With r2SCAN, we obtain for Al$_{8}$Rh (100) (space group I4/mmm, #139) (16.8 Å thin film) a N(E) within ~0.2 eV of E$_{F}$ of 0.429 states/eV per atom.

Calculations on Sr$_{2}$AsCl (space group R-3m, #166) with PBEsol yield a conduction-band effective mass of 0.43 m0.

With HSE06, we obtain for MnCoCa$_{3}$O$_{6}$ (space group R-3c, #167) a maximum local spin moment of 2.891 μ_B.

With HSE06, we obtain for a neutral Be vacancy (next to 4 Te) in Be2Zn4SeTe5 (space group Cm) (36-atom cell) a computed max. energy gap near E$_{F}$ of 2.201 eV and a computed E$_{gap}$ (HOMO-LUMO) of 0.000 eV.

With SG4, we obtain for the (010) surface of Ti6MoCo5 (space group Cmmm) (18.8 Å film) (remark: doubtful: it includes the strain energy of another functional's geometry) a surface energy of 2.26 J m-2.

With GFN1-xTB (tight binding), we obtain for SnSi$_{7}$C$_{2}$ (space group Cm, #8) an average volume per atom of 17.9 A^3/atom.

Calculations on the (010) surface of La3Co2Ni4 (space group C2/m) (4.0 Å film) with PBEsol yield a surface energy of 1.36 J m-2.

Calculations on Ga$_{2}$Cu$_{3}$Au$_{6}$ (space group P-1, #2) with PBEsol yield a N(E) within ~0.4 eV of E$_{F}$ of 0.293 states/eV per atom.

Calculations on pyrite PtN$_{2}$ (001) (4.8 Å thin film) with PBEsol (remark: doubtful: the cell's symmetry or starting geometry may have kept it from a lower structure) yield an EA of 5.05 eV.

Calculations on Al substituting for B (3-fold site) in Nb3B4 (space group C2/m) (1 in 20) with PBEsol yield a N(E) within ~0.4 eV of E$_{F}$ of 0.300 states/eV per atom.

In the lab, Ga2Te5 (I4/m) shows a smallest direct gap of 1.36 eV (film, optical absorption corrected for scattering). With HSE12s, we obtain for an ultrathin sheet of Ga$_{2}$Te$_{5}$ (space group Cmc2$_{1}$, #36) (2L) a computed electronic band gap of 1.34 eV.

Calculations on a neutral vacant Mo site (site 1 of 5) in Pt$_{2}$Ir$_{4}$Mo$_{5}$W (space group Pmm2, #25) (48-atom simulation cell) with HSE06 yield a N(E) within ~0.4 eV of E$_{F}$ of 0.561 states/eV per atom.